First-principles data

| Crystal | Symmetry | System | Functional | Calculated band gap E_g [eV] | experiment |
|---|---|---|---|---|---|
| tetragonal TiZrBa2O6 | P4mm, #99 | +2% [100] uniaxial strain | DFT (LDA) | 2.4 | unstrained TiZrBa2O6 (alloy, Pm-3m): band gap 3.3 eV (diffuse reflectance) |
| monoclinic CdSnO2 | Cm, #8 | - | DFT (LDA) | 0.0 | - |